Calculated properties

[GGA-PBEsol] Hg3SrBa2 [P-3m1, #164]: mass density = 8.131 g/cm³, mean nearest-neighbour (NN) spacing = 3.450 angstrom, a = 5.712 angstrom, length of lattice vector c = 6.968 angstrom, average bond length from Sr to its 8 closest atoms = 3.483 angstrom, average bond length from Ba to its 8 closest atoms = 3.498 angstrom
[GGA-PBEsol] ordered Al0.25Ga0.75N [P-43m, #215]: mass density = 5.439 g/cm³, mean nearest-neighbour (NN) spacing = 1.915 angstrom, a = 4.468 angstrom, average distance from the Ga site to its 4 nearest neighbors = 1.948 angstrom
[r²SCAN] B1 PbS, (001) biaxial strain, ε = +2.4%: mass density = 7.149 g/cm³, mean nearest-neighbour (NN) spacing = 2.969 angstrom, min. S–1NN distance = 2.969 angstrom, first-shell S bond distance (max.) = 3.059 angstrom, out-of-plane strain normal to (001) = -0.604 %; vs measured: unstrained PbS (galena, Fm-3m): density = 7.58 g/cm³ (specific gravity)
[GGA-PBEsol] ordered Sc0.5Ga0.5N [R3m, #160]: mass density = 4.618 g/cm³, mean nearest-neighbour (NN) spacing = 1.988 angstrom, a = 3.305 angstrom, length of lattice vector c = 16.27 angstrom, average distance from the Ga site to its 4 nearest neighbors = 1.993 angstrom
[GGA-PBEsol] ordered AlAs0.25P0.75 [P-43m, #215]: mass density = 2.719 g/cm³, mean nearest-neighbour (NN) spacing = 2.385 angstrom, a = 5.522 angstrom, average bond length from P to its 4 closest atoms = 2.378 angstrom, average bond length from As to its 4 closest atoms = 2.433 angstrom
[r²SCAN] RbO3I [R3m, #160]: mass density = 4.658 g/cm³, mean nearest-neighbour (NN) spacing = 2.070 angstrom, a = 6.391 angstrom, length of lattice vector c = 7.872 angstrom; vs measured: density = 4.56 g/cm³, a = 6.413 Å
[GGA-PBEsol] NiAs-type MgSe: mass density = 4.222 g/cm³, mean nearest-neighbour (NN) spacing = 2.729 angstrom, a = 3.831 angstrom, length of lattice vector c = 6.392 angstrom, shortest Mg nearest-neighbor distance = 2.729 angstrom; vs measured: MgSe (cubic): density = 4.2 g/cm³
[GGA-PBEsol] rock-salt PbSe [Fm-3m, #225], (001) biaxial strain, ε = +2.25%: mass density = 8.026 g/cm³, mean nearest-neighbour (NN) spacing = 3.040 angstrom, min. Pb–1NN distance = 3.040 angstrom, first-shell Pb bond distance (max.) = 3.120 angstrom, out-of-plane strain normal to (001) = -0.377 %; vs measured: unstrained PbSe (clausthalite, cubic, Fm-3m): density = 8.1 g/cm³ (single crystal)
[r²SCAN] Ga2Re [P6_3/mmc, #194]: mass density = 11.26 g/cm³, mean nearest-neighbour (NN) spacing = 2.493 angstrom, a = 3.506 angstrom, length of lattice vector c = 9.023 angstrom, average distance from the Ga site to its 3 nearest neighbors = 2.464 angstrom
[r²SCAN] WC-type HfS: mass density = 10.21 g/cm³, mean nearest-neighbour (NN) spacing = 2.605 angstrom, a = 3.393 angstrom, length of lattice vector c = 3.435 angstrom, average distance from the Hf site to its 6 nearest neighbors = 2.605 angstrom; vs measured: a = 3.375, c = 3.435 Å (hexagonal)
[r²SCAN] NbAl2 [P6/mmm]: mass density = 5.026 g/cm³, mean nearest-neighbour (NN) spacing = 2.656 angstrom, a = 4.462 angstrom, length of lattice vector c = 2.815 angstrom, average distance from the Al site to its 3 nearest neighbors = 2.576 angstrom
[GGA-PBEsol] SbGaP2 [R3m, #160]: mass density = 4.178 g/cm³, mean nearest-neighbour (NN) spacing = 2.419 angstrom, a = 3.812 angstrom, length of lattice vector c = 24.01 angstrom, average distance from the Sb site to its 4 nearest neighbors = 2.821 angstrom
[GGA-PBEsol] rock-salt TaC [Fm-3m], -0.5% biaxial strain in the (001) plane: mass density = 14.78 g/cm³, mean nearest-neighbour (NN) spacing = 2.209 angstrom, min. Ta–1NN distance = 2.209 angstrom, first-shell Ta bond distance (max.) = 2.223 angstrom, out-of-plane strain normal to (001) = 0.126 %; vs measured: unstrained TaC (cubic, Fm-3m): density = 14.5 g/cm³ (293 K)
[r²SCAN] Ga2Sr [P6/mmm, #191]: mass density = 4.892 g/cm³, mean nearest-neighbour (NN) spacing = 2.812 angstrom, a = 4.318 angstrom, length of lattice vector c = 4.774 angstrom, average distance from the Sr site to its 12 nearest neighbors = 3.451 angstrom; vs measured: a = 4.344, c = 4.732 Å (AlB2 type)
[GGA-PBEsol] NbTiN2 [P-3m1, #164]: mass density = 7.086 g/cm³, mean nearest-neighbour (NN) spacing = 2.140 angstrom, a = 2.940 angstrom, length of lattice vector c = 10.57 angstrom, average distance from the Ti site to its 6 nearest neighbors = 2.127 angstrom
[GGA-PBEsol] Lu2YB6 [R-3m, #166]: mass density = 8.277 g/cm³, mean nearest-neighbour (NN) spacing = 2.116 angstrom, a = 5.606 angstrom, length of lattice vector c = 11.14 angstrom, average bond length from Y to its 12 closest atoms = 2.638 angstrom, average bond length from Lu to its 12 closest atoms = 2.632 angstrom
[GGA-PBEsol] rock-salt BaTe [Fm-3m]: mass density = 5.257 g/cm³, mean nearest-neighbour (NN) spacing = 3.472 angstrom, a = 6.943 angstrom, average distance from the Te site to its 6 nearest neighbors = 3.472 angstrom; vs measured: density = 5.13 g/cm³ (298 K), a = 6.99 Å (rock-salt, 298 K)
[GGA-PBEsol] CdNaSi [P4/nmm, #129]: mass density = 4.027 g/cm³, mean nearest-neighbour (NN) spacing = 2.843 angstrom, a = 4.254 angstrom, length of lattice vector c = 7.451 angstrom, average distance from the Cd site to its 4 nearest neighbors = 2.733 angstrom
[GGA-PBEsol] akimotoite (MgSiO3) [R-3]: mass density = 3.773 g/cm³, mean nearest-neighbour (NN) spacing = 1.818 angstrom, a = 4.748 angstrom, length of lattice vector c = 13.58 angstrom, average distance from the Si site to its 6 nearest neighbors = 1.803 angstrom; vs measured: density = 3.8 g/cm³ (akimotoite), a = 4.729, c = 13.561 Å (single crystal, single-crystal X-ray diffraction)
[GGA-PBEsol] Ga2PN [P3m1, #156]: mass density = 4.934 g/cm³, mean nearest-neighbour (NN) spacing = 2.064 angstrom, a = 3.503 angstrom, length of lattice vector c = 5.840 angstrom, average distance from the N site to its 4 nearest neighbors = 2.059 angstrom
[GGA-PBEsol] ordered Ba0.75Ca0.25S [Pm-3m, #221]: mass density = 4.043 g/cm³, mean nearest-neighbour (NN) spacing = 3.100 angstrom, a = 6.200 angstrom, average bond length from Ca to its 6 closest atoms = 3.100 angstrom, average bond length from Ba to its 6 closest atoms = 3.100 angstrom
[GGA-PBEsol] GaSc2N3 [I4/mmm, #139]: mass density = 5.210 g/cm³, mean nearest-neighbour (NN) spacing = 2.153 angstrom, a = 3.126 angstrom, length of lattice vector c = 13.15 angstrom, average distance from the Ga site to its 6 nearest neighbors = 2.193 angstrom
[GGA-PBEsol] 2H-AuAlO2: mass density = 9.576 g/cm³, mean nearest-neighbour (NN) spacing = 1.968 angstrom, a = 2.898 angstrom, length of lattice vector c = 12.21 angstrom, average distance from the Al site to its 6 nearest neighbors = 1.923 angstrom
[r²SCAN] Al6La [Pm-3m, #221]: mass density = 2.275 g/cm³, mean nearest-neighbour (NN) spacing = 2.679 angstrom, a = 6.033 angstrom, average distance from the Al site to its 5 nearest neighbors = 2.540 angstrom